Simulation summary

Sr4As2O [I4/mmm], V_Sr^{×} center; r²SCAN; change of the net moment by a vacancy: 0.00 μB
PrTa3O9 [P21/m]; DD-r2SCANH (remark: 4f levels left out); calculated band gap: 5.47 eV
Mg6Cu2In [Immm]; LDA; shear modulus: 25 GPa; Young's modulus: 66 GPa
Ti4N [Cmmm], (130) slab; r²SCAN; surface energy: 2.11 J/m2
Mo2Te3Se [P3m1]; rev-vdW-DF2; volume: 24.1 Å³/atom
Ba2ZnMoO6 [Fm-3m]; HSE06; calculated band gap: 3.62 eV
Sr4(CN2)N2 [Pnma]; r²SCAN; formation energy: -0.84 eV/atom
KMo3Se3 [P63/m], (10-10) slab; RPBE (remark: relaxed again to a volume 11% larger than its try's); adsorption energy of CO by RPBE: -0.14 eV
ScSbO4 [Cmmm], (010) slab; HSE06, as a correction to r2SCAN+rVV10; ionisation energy by HSE06: 8.76 eV; electron affinity by HSE06 at the most stable face: 5.29 eV
Mg3Te2Se [Cc]; r2SCAN+rVV10; volume: 30.7 Å³/atom
Hg8Cd7TaTe8S8 [P1]; r2SCAN+rVV10; volume: 29.9 Å³/atom
AgCuHgSiSe4 [I-4], Rh on Si's site; the study of a defect (r2SCAN, against HSE06's band edges); defect's formation energy in mid-gap, under the growth that favours it: 1.63 eV
YInSe2 [R-3m]; HSE06; calculated least direct gap: 2.07 eV; calculated band gap with spin-orbit coupling: 1.17 eV
MgInGaTe4 [I-4], (101) slab; r2SCAN+rVV10; surface energy: 0.49 J/m2
NaAg7Ga8O16 [P1]; r2SCANh; net magnetic moment: 0.00 μB/atom
hematite (Fe2O3); r2SCAN+U+rVV10; largest atomic moment: 3.88 μB; magnetisation: 0.00 T; lead of parallel spins over the best other order: -260 meV per magnetic atom; vs experiment: ordered moment 4.6 μB (for Fe), saturation magnetisation 0.00327 T (hematite (α), weak ferromagnetism)
TlLaP2S6 [P21/c]; an estimate of Ce³⁺'s light (PBEsol ΔSCF and a learned potential's force constants); estimated Stokes shift of Ce³⁺: 0.29 eV; estimated width of each of Ce³⁺'s two emission bands at 300 K: 210 meV
Ba8Nb7O24 [P3m1]; a learned potential, on slabs that it relaxed and DFT didn't; mean surface energy of the equilibrium shape, from slabs that a learned potential relaxed and DFT didn't: 0.88 J/m²; share of the equilibrium shape on its main form of face, from slabs that a learned potential relaxed and DFT didn't: 49 %; flatness of the equilibrium shape, from slabs that a learned potential relaxed and DFT didn't: 1.61; elongation of the equilibrium shape, from slabs that a learned potential relaxed and DFT didn't: 1; sphericity of the equilibrium shape, from slabs that a learned potential relaxed and DFT didn't: 0.83
ZrSnTe4 [Cmc21]; r2SCAN+rVV10; volume: 32.1 Å³/atom
melilite-type Ba2MnSi2O7; HSE06; largest atomic moment: 4.09 μB; magnetisation: 0.00 T; lead of parallel spins over the best other order: -1 meV per magnetic atom; vs experiment: ordered moment 4.1 μB (powder, for Mn, neutron diffraction at 0.53 TN)
Ba2Nb5O9 [P4/mmm]; r2SCAN+rVV10; net magnetic moment: 0.00 μB/atom
CuHgSe2 [I-42d]; HSE06; calculated band gap: 0.00 eV
Rb2HgSnS4 [I-4], without spin polarization; HSE06; calculated band gap: 2.34 eV
Zr5ZnSb3 [P63/mcm], (0001) slab; r²SCAN; surface energy: 1.50 J/m2
Sr2PtGa [R3m]; optB86b-vdW; calculated band gap: 0.00 eV
ScV2Al4 [I4/mmm]; r²SCAN; shear modulus: 89 GPa; Young's modulus: 209 GPa
Hf5Al3N [P63/mcm]; PBEsol; net magnetic moment: 0.00 μB/atom
Al15Si8SbSe8 [C2], temperature: 300, carriers: holes, doping: 19; r²SCAN; polar phonon's effective energy: 32 meV; longitudinal modulus, as AMSET was given it: 105 GPa
LuNi4B [P6/mmm]; r2SCAN+rVV10; volume: 11.7 Å³/atom
beta-HfMo2O8 [C2/c]; HSE06 with spin-orbit coupling where it matters, at 300 K; density-of-states mass of the electrons in HSE06: 1.59 mₑ
ScIn(AsO4)2 [C2/m]; HSE06; calculated least direct gap: 4.69 eV; calculated band gap with spin-orbit coupling: 4.65 eV; density: 4.62 g/cm³; energy above competing phases: 10 meV/atom
LiSc2Au3 [P4/mmm]; r²SCAN; formation energy: -0.76 eV/atom